When argyrodite-type Ag7AsS6 is calculated with r2SCAN+D4, the lattice parameter along the a axis is 10.436 Å. Experiment gives it a = 10.475 Å (diffraction). We ran AM05 on cubic perovskite SrGeO3 and found that its bulk modulus is 175 GPa. In experiments on it, the bulk modulus is 203 GPa (powder, synchrotron X-ray diffraction at 22-55 GPa). When cubic SiP2O7 (Pa-3, cubic) is calculated with DFT (PBEsol) (remark: the highest polar mode's), the zone-centre transverse optical phonon frequency is 1188 cm^-1. When monoclinic NaSmP2S6 (P21/c, monoclinic) (structure relaxed at the r²SCAN level) is calculated with G0W0@PBE (remark: 4f levels left out), the theoretical Eg is 4.25 eV. We ran HSE06+D3 on cubic NaI (Fm-3m, cubic) and found that its bulk modulus is 21 GPa. Measurements on NaI (Fm-3m) find a bulk modulus of 15.1 GPa (NaCl structure, 298 K, adiabatic). When monoclinic KLuW2O8 (C2/c, monoclinic) is calculated with r2SCAN0 (remark: the highest polar mode's), the zone-centre transverse optical phonon frequency is 972 cm^-1. When BaSO4 (Pnma) is calculated with rVV10, the bulk modulus is 61 GPa. When BaSO4 (Pnma) is measured, the bulk modulus is 58.9 GPa (barite, isotropic polycrystal average). When cubic PrB6 (Pm-3m, cubic) is calculated with r2SCAN+D4, the average volume per atom is 10.1 Å^3/atom. In the lab, it shows a volume of 10.00 Å³/atom (diffraction). We ran vdW-DF2 on cubic Gd3Ga5O12 (Ia-3d, cubic) and found that its lattice parameter along the a axis is 12.729 Å. Experimentally, Gd3Ga5O12 (Ia-3d) has a = 12.383 Å (cubic, single crystal). We ran rVV10 on monazite NdPO4 and found that its lattice parameter along the a axis is 6.483 Å, its lattice parameter b is 7.033 Å, its unit-cell edge length c is 8.226 Å and its unit cell parameter beta is 126.35 degrees. Experiment gives it b = 6.956 Å (powder X-ray diffraction, on the paper's own axes). When orthorhombic ZrSnS3 (Pnma, orthorhombic) is calculated with PBE+D3, the highest zone-centre mode frequency (LO/TO splitting included) is 335 cm^-1. When ZnSO4·7H2O (P212121) is calculated with LAK, the average volume per atom is 8.8 Å^3/atom. We ran r2SCAN+D4 on rhombohedral RbClO3 (R3m, rhombohedral) and found that its lattice parameter along the a axis is 6.050 Å and its unit-cell edge length c is 8.025 Å. As measured, RbClO3 (R3m) has a = 6.089, c = 8.174 Å (298 K, X-ray powder diffraction). We ran revTPSS on BaZnF4 (Cmc21) and found that its elastic stiffness coefficient c33 is 74.9 GPa, its elastic stiffness coefficient c44 is 17.8 GPa and its elastic stiffness coefficient c66 is 27.2 GPa. We ran hybrid DFT (HSE06) on zinc-blende CuBr and found that its average volume per atom is 23.5 Å^3/atom. When it is measured, the volume is 23.03 Å³/atom (diffraction). We ran vdW-DF3-opt2 on 1T-CrTe2 (P-3m1) and found that its speed of sound for longitudinal waves is 3.20 km/s, its transverse sound velocity is 1.74 km/s and its Debye temperature is 193 K.